Q: What does PBE+D3 give for a 2D sheet of ordered InTe0.5Se0.5 (space group R3m, no. 160) (2 layers thick)?
A: The calculated minimum direct band gap is 0.819 eV.

Q: What does PBEsol+SOC give for a (10-10)-oriented surface of wurtzite gallium phosphide (space group P63mc, no. 186) (13.3 Å slab)?
A: The electron affinity (EA) is 4.0 eV.
When GaP (cubic, F-43m) is measured, the electron affinity is 4 eV.

Q: What does DFT-PBE give for Co1 Fe1 In1 Zr2 (space group Cmmm, no. 65)?
A: The calculated electronic band gap is 0.0 eV.

Task: estimate the DFT (r2SCAN) result for rock-salt lanthanum arsenide (space group Fm-3m, no. 225).
Answer: volume per atom 30 Å³/atom
In experiments on it, the volume is 28.72 Å³/atom (diffraction).

Q: What does optB86b-vdW give for a (1 0 0)-oriented surface of HfGeO4 (hafnium germanate) (space group Cmmm, no. 65) (13.1 Å slab) (remark: doubtful: it includes the strain energy of another functional's geometry)?
A: The surface energy is 1.2 J/m^2.

Task: estimate the DFT-PBE result for rock-salt sodium fluoride (space group Fm-3m, no. 225) (remark: doubtful: it includes the strain energy of another functional's geometry).
Answer: ΔEf -2.7 eV atom⁻¹
Experiment gives it a formation enthalpy of -573.6 kJ/mol (villiaumite, 298 K).

Q: What does DFT (r2SCAN) give for Hf4C3N (space group Pm-3m) (remark: doubtful: it includes the strain energy of another functional's geometry)?
A: The ΔEf is -1.4 eV atom⁻¹.

Q: What does rev-vdW-DF2 give for a 2D sheet of Fe6 S1 Se5 (space group Pm, no. 6) (2 layers thick) (remark: doubtful)?
A: The cleaving energy is 0.4 J/m^2.